GGA-PBE gives layered LiRhO₂ a compression modulus of 116 GPa.
revPBE predicts that Nb1 P1 (F-43m) has an atomic volume of 22.1 A^3/atom.
GGA-PBE gives Al4 N1 P3 (P-43m) a c44 of 72.07 GPa.
PBE+rVV10L predicts that Al3 In1 N4 (Pm-3m) has an atomic volume of 9.8 A^3/atom.
SevenNet-0 (machine-learned potential) gives Al3 Ga3 In2 N8 (Cm) an atomic volume of 12.3 A^3/atom.
GGA-PBE predicts that Ni1 Si2 (Fm-3m) (remark: without LO-TO splitting) has a highest phonon wavenumber at q = 0 (without LO–TO splitting) of 317 cm-1.
LDA gives C2 Ge1 Sn3 (P6₃mc) (remark: doubtful: it includes the strain energy of another functional's geometry) a formation energy of 0.76 eV per atom.
GGA-PBEsol gives In2GaAlO6 (Cm) (-3% uniaxial strain along [010]) an E(ε) − E(0) of 8.201 meV per atom, a σ_uniaxial (tensile > 0) of -7.409 GPa and a m_h* (harmonic average over directions) of 2.622 m_0.
GGA-PBE predicts that β-HGaO2 (Pmn21) has an atomic volume of 8.2 A^3/atom. As measured, HGaO2 (Pnma) has a volume of 8.19 Å³/atom (diffraction).
GGA-PBEsol gives hexagonal close-packed Zr a DOS within ~0.2 eV of E_F of 1.133 states/eV per atom and a ⟨v_F⟩ of 3.249 10⁵ m/s.
r²SCAN gives an isolated sheet of Mo1 S6 Ta1 W1 (ε_biax = +1.2% in plane) (remark: without LO-TO splitting) a highest phonon wavenumber at q = 0 (without LO–TO splitting) of 413 cm-1.
PBE+D3(BJ) gives CsCl-type CsBr (Pm-3m) an atomic volume of 39.8 A^3/atom.
GGA-PBE gives As1 K1 O2 (R-3m) an atomic volume of 14.7 A^3/atom. In experiments on As1 K1 O2 (Pbcm), the volume is 18.03 Å³/atom (diffraction).
MACE-MPA-0 (machine-learned potential) predicts that Al3 N7 Sc4 (Immm) (+1.2% equibiaxial strain in (001)) has an E(ε) − E(0) of 4.477 meV per atom and a mean in-plane stress (negative in compression) of 5.700 GPa.
GGA-PBE predicts that ZrNbO4 (P-4m2) (remark: doubtful: it includes the strain energy of another functional's geometry) has a formation energy of -2.85 eV per atom.
PBE0 gives CdZnO2 (P3m1) (+4.5% shear strain between [0001] and [1-100]) a calculated E_gap of 1.95 eV.